## orthorhombic germanium monosulfide in Pnma, free-standing 2D crystal, 1-layer slab
LDA results
valence band maximum below the vacuum level: 5.1 eV
measured: GeS (orthorhombic layered, Pnma): ionisation energy = 5.74 eV (XPS)

## NaCl-type barium sulfide (110) surface, 20.2 Å thick film
revPBE+D3 results
valence band maximum below the vacuum level: 3.2 eV
measured: BaS (cubic, Fm-3m): ionisation energy = 4.9 eV (298 K, photoelectric threshold)

## BaZnF4 in Cmc21, (110) surface, 4.0 Å film
r2SCAN results
valence band maximum below the vacuum level: 7.2 eV

## tetragonal MgPbO<sub>2</sub> (magnesium lead oxide) in P4mm, free-standing 2D crystal, 1-layer slab
PBE+D3(BJ) results
remark: doubtful
valence band maximum below the vacuum level: 4.3 eV

## 2H-tin disulfide in P-3m1, free-standing 2D crystal, 2-layer
LDA results
valence band maximum below the vacuum level: 6.8 eV
measured: SnS2 (P-3m1): ionisation energy = 6.44 eV (single crystal, 300 K, slight surface contamination, possible band bending, XPS)

## antifluorite rubidium sulfide (111) surface in Fm-3m, 9.0 Å thick film
r2SCAN results
valence band maximum below the vacuum level: 3.0 eV

## B1 zinc oxide (001) surface, 10.7 Å thick film
MS2 results
valence band maximum below the vacuum level: 5.2 eV
measured: ZnO (P63mc): ionisation energy = 8 eV (approximate)

## antifluorite Mg2Ge in Fm-3m, (111) surface, 18.4 Å film
PW91 results
valence band maximum below the vacuum level: 3.3 eV